DFT results

| crystal | symmetry | case | experiment | method | remark | result |
|---|---|---|---|---|---|---|
| ordered Sn0.5Si0.5O2 | I-4 | - | - | r2SCAN meta-GGA | doubtful | hole effective mass (harmonic mean over directions) 4.635 m0 |
| quicklime | - | under uniaxial strain of +1.6% in the [111] direction | unstrained CaO (Fm-3m): band gap 6.9 eV (direct, from optical data) | GW (G₀W₀@PBE) | - | calculated band gap 5.92 eV |
| Ti4CN3 | Pm-3m | - | - | DFT-LDA | - | N(E) within ~0.4 eV of EF 0.343 states/eV per atom; enthalpy of mixing ΔH_mix from the Fm-3m end members TiC and TiN -27.50 meV/atom |
| tetragonal BaO2 | I4/mmm | +3% shear strain between [110] and [001] | unstrained BaO2 (I4/mmm): highest zone-centre phonon 843 cm⁻¹ (powder, Raman) | DFT (PBEsol) | without LO-TO splitting | highest-frequency Γ mode without LO–TO splitting 915 cm⁻¹ |
| ordered Sc0.5Al0.5N | P-4m2 | - | - | DFT (PBEsol) | - | electron band mass 0.61 m0 |
| ZrMoN2 | P-6m2 | - | - | DFT (PBEsol) | - | lowest optical phonon frequency at Γ (imaginary shown as negative) 134.3 cm⁻¹; ab-plane electron-phonon resistivity at 300 K 72.81 μΩ·cm; 300 K lattice-scattering resistivity along c 95.97 μΩ·cm; λ 0.828; electronic mean free path at T = 300 K 1.988 nm |
| KTiS2 | P-3m1 | - | - | DFT (PBEsol) | - | Debye temperature from elastic constants 421.8 K |
| rock-salt scandium antimonide | - | - | - | DFT (PBEsol) | - | N(E) within ~0.4 eV of EF 0.219 states/eV per atom; VRH shear modulus G 37.67 GPa; E_Hill 96.19 GPa; elastic constant C11 167.9 GPa; elastic constant C12 23.82 GPa; elastic constant C44 23.65 GPa |
| T2-MgAl2C2 | - | under uniaxial strain of -1% in the [11-20] direction | - | DFT (PBE) | doubtful | hole effective mass (harmonic mean over directions) 0.618 m0 |
| Mg3NF3 | Pm-3m | under biaxial strain of +2.4% in the (111) plane | - | DFT (PBEsol) | - | calculated minimum vertical band gap 3.336 eV |
| niobium arsenide | I4_1md | at a pressure of 5 GPa | NbAs (Weyl semimetal phase, I41md) at ambient pressure: Debye temperature 450 K (single crystal, calorimetric, thermal relaxation calorimetry) | DFT (PBEsol) | - | elastic constant C44 96.47 GPa; Voigt-Reuss-Hill Poisson ratio ν_VRH 0.284; polycrystalline longitudinal sound velocity 6.322 km/s; aggregate shear-wave velocity VS 3.474 km/s; Debye temperature from elastic constants 451.0 K |
| TlYS2 | R-3m | keeping the KYS2 lattice | - | DFT (PBEsol) | - | average distance from each atom to its closest neighbor 2.839 Å; mean Tl-site bond distance (CN = 6) 3.162 Å |
| Na3LiTe2 | Pn-3m | - | - | PET-OMAD-S (machine-learned potential) | - | cell volume per atom 29.7 Å³ per atom |
| NaLiN2O6 | R-3 | - | - | DFT (PBEsol) | - | B0 36 GPa |
| zinc-blende BP | F-43m | +1% uniaxial strain along [111], other dimensions held | - | DFT-LDA | - | strain energy Es 1.511 meV/atom; uniaxial stress σ (positive in tension) 4.243 GPa |
| fcc potassium | - | - | K (Im-3m): shear modulus 0.9 GPa (Voigt-Reuss-Hill average of measured elastic constants); K (bcc, Im-3m): Young's modulus 3.53 GPa | DFT (PBEsol) | - | N(E) within ~0.2 eV of EF 0.758 states/eV per atom; avg. Fermi velocity vF 8.097 10⁵ m/s; VRH shear modulus G 1.30 GPa; E_Hill 3.50 GPa; elastic constant C11 4.24 GPa; elastic constant C12 3.48 GPa |